{"compound": "BN", "space_group": "Fmm2", "method": "non-SCC DFTB+LJ (tight binding)", "calculated direct gap E_g,dir [eV]": 3.843, "measured": "BN (hexagonal (layered), P63/mmc): smallest direct gap 6.42 eV (film, 300 K, photocurrent excitation spectroscopy)"}
{"compound": "cubic CaF₂", "system": "under biaxial strain of +2.4% in the (001) plane", "method": "GGA-PBEsol", "calculated direct gap E_g,dir [eV]": 7.100, "measured": "unstrained CaF2 (Fm-3m): smallest direct gap 12.1 eV (far-UV reflectance)"}
{"compound": "3C-SiC", "system": "under biaxial strain of +0.75% in the (110) plane", "method": "r²SCAN", "calculated direct gap E_g,dir [eV]": 4.950, "measured": "unstrained SiC (3C, F-43m): smallest direct gap 6.0 eV (298 K)"}
{"compound": "ScGa₂AlO₆", "space_group": "Cm", "method": "TPSS", "calculated direct gap E_g,dir [eV]": 3.391}
{"compound": "Zn4SnSiO8", "space_group": "I-4", "system": "on the lattice of Zn4GeSiO8", "method": "HSE06@PBE", "calculated direct gap E_g,dir [eV]": 3.862}
{"compound": "ordered SbTe₀.₅Se₀.₅", "space_group": "P3m1", "system": "in the Bi₂TeSe lattice", "method": "HSE", "remark": "doubtful: the gap is so narrow that the bands may be crossed or inverted", "calculated direct gap E_g,dir [eV]": 0.100}
{"compound": "LiInPBr", "space_group": "R3m", "method": "HSE06@PBE", "calculated direct gap E_g,dir [eV]": 2.026}
{"compound": "ZnTe", "space_group": "P6₄22", "method": "PBE+D3", "calculated direct gap E_g,dir [eV]": 0.527, "measured": "ZnTe (sphalerite, F-43m): band gap 2.25 eV (at Γ)"}
{"compound": "Ba2ZnN2", "space_group": "I4/mmm", "method": "GGA-PBE", "calculated direct gap E_g,dir [eV]": 0.451}
{"compound": "SiO2", "space_group": "P6222", "method": "GW (G0W0@PBE)", "calculated direct gap E_g,dir [eV]": 8.928, "measured": "SiO2 (P42/mnm): optical gap 8.75 eV (single crystal, 290 K, optical absorption threshold)"}
{"compound": "LaAs3O9", "space_group": "C2221", "system": "on the lattice of LaP3O9", "method": "GGA-PBEsol", "calculated direct gap E_g,dir [eV]": 3.090}
{"compound": "AlB2P3", "space_group": "P3m1", "system": "-1% uniaxial strain along [0001]", "method": "GLLB-SC", "calculated direct gap E_g,dir [eV]": 1.962}